Computed values

half-Heusler MgCuSn (110) surface, d$_{slab}$ = 4.4 Å
functional: LDA
work function: 4.38 eV

bcc Fe (Im-3m), (001) surface, 10.1 Å film
functional: GGA-PBE
work function: 3.93 eV
expt.: work function 4.68 eV (bcc, single crystal, (001) face)

bcc In (001) surface, d$_{slab}$ = 7.4 Å
functional: GGA-PBEsol
remark: doubtful
work function: 4.11 eV
expt.: In (tetragonal, In type, I4/mmm): work function 4.08 eV

3R-CuInO$_2$ (10-10) surface, d$_{slab}$ = 4.8 Å
functional: GGA-PBEsol
work function: 5.38 eV

GeBiSbSe$_4$ (R3m), 2D form, thickness 1 layer
functional: rev-vdW-DF2
remark: doubtful
work function: 5.85 eV

ZrMoN2 (P-6m2), (11-20) surface, 5.9 Å film
functional: LDA
work function: 3.52 eV

C (R-3m), sheet, 2 layers
functional: rev-vdW-DF2
remark: doubtful
work function: 4.42 eV
expt.: C (graphene, P63/mmc): work function 4.34 eV (monolayer, film)

hafnium zirconium carbide HfZrC$_2$ (P4/mmm), (110) surface plane, d$_{slab}$ = 11.5 Å
functional: PBE+SOC
work function: 4.02 eV